Task: estimate the LDA result for L10 FeNi.
Answer: magnetization M 1.5 Bohr magnetons per atom
In experiments on Fe0.5Ni0.5 (alloy, Fm-3m), the saturation moment per atom is 1.69 μB (experimental value quoted from Swartzendruber et al.).

Q: What does HISS give for a thin (001)-oriented layer of ordered Ta0.8Nb0.2C (about 9 Å thick, with Ti for the outermost Ta)?
A: The electron work function is 3.9 eV.

Task: estimate the PBEsol result for ordered Cd0.6Zn0.4Se0.4Te0.6 (space group Imm2, orthorhombic).
Answer: lowest zone-center optical phonon frequency (negative if imaginary) 27.37 cm^-1

Q: What does HSE06 give for GaAuZr(1 1 0) surface (space group Pnma, orthorhombic) (6.9 Å film)?
A: The calculated electronic band gap is 0.0 eV.

Task: estimate the PBEsol+DMFT result for a neutral vacancy on the nickel sublattice (V_Ni) in NiCoMo2 (space group P4/mmm, tetragonal) (32-atom cell).
Answer: highest long-lived on-site d-electron moment in the paramagnetic (PM) phase 0.398 μB and maximum instantaneous local moment of a d shell 1.768 μB

Q: What does LDA give for Ca2Sr8B6PN11 (space group P4mm, tetragonal)?
A: The density of states N(E) averaged over approximately E_F ± 0.4 eV is 0.285 states/eV per atom.

Q: What does HSE06 give for neutral interstitial tellurium (Te_i) in Zr2NaAsTe2 (space group R-3m, rhombohedral) (24-atom cell)?
A: The density of states N(E) averaged over approximately E_F ± 0.4 eV is 0.211 states/eV per atom.

Q: What does r2SCAN give for a neutral iron-on-nickel antisite defect (Fe_Ni) (site 2 of 3) in Ni5FeB6 (space group Amm2, orthorhombic) (36-atom cell)?
A: The density of states N(E) averaged over approximately E_F ± 0.4 eV is 0.308 states/eV per atom, the spin polarization near the Fermi level is -7.22 %, the total magnetic moment per cell is 6.553 μB and the highest spin moment of any atom is 1.703 μB.

Q: What does PET-OMat-S (machine-learned potential) give for a manganese-on-hafnium substitution (Mn_Hf) in VHf3C4 (space group Pm-3m, cubic) (1 in 12)?
A: The substitution energy is 3.3 eV.

Q: What does BEEF-vdW give for a nickel-on-iridium substitution (Ni_Ir) in IrRu (space group I4_1/amd, tetragonal) (1 in 16)?
A: The density of states N(E) averaged over approximately E_F ± 0.4 eV is 1.078 states/eV per atom.

Task: estimate the HSE06 result for ordered Mg0.2Zn0.8Se(1 0 0) surface (space group I-4, tetragonal) (4.5 Å film).
Answer: calculated minimum direct band gap 3.192 eV

Q: What does r2SCAN+D3(BJ)-ATM+SOC give for Nb5Ta4Hf(1 0 1) surface (space group P4/mmm, tetragonal) (6.4 Å film) (remark: doubtful: it includes the strain energy of another functional's geometry)?
A: The specific surface energy is 2.8 J m⁻².

Task: estimate the TASK result for a thin (001)-oriented layer of NaP (sodium monophosphide) (about 10 Å thick, with Li for the outermost Na).
Answer: calculated minimum direct band gap 2.300 eV

Task: estimate the AK13 result for P substituting for Se in Cu2CdSnS2Se2 (space group Fmm2) (1 in 8).
Answer: calculated max. energy gap near E_F 0.565 eV and calculated energy gap between occupied and unoccupied states 0.000 eV

Task: estimate the r2SCAN+rVV10 result for a neutral tellurium-on-lead antisite defect (Te_Pb) (site 2 of 4) in Pb7SeTe6 (space group I4/mmm, tetragonal) (28-atom cell, from the pure elements) (remark: doubtful: it includes the strain energy of another functional's geometry).
Answer: ΔE_f 1.7 eV

Task: estimate the r2SCAN result for a neutral Hf-on-Zr antisite in Hf3ZrNb2N6 (space group P-6m2) (48-atom cell).
Answer: density of states N(E) averaged over approximately E_F ± 0.4 eV 0.326 states/eV per atom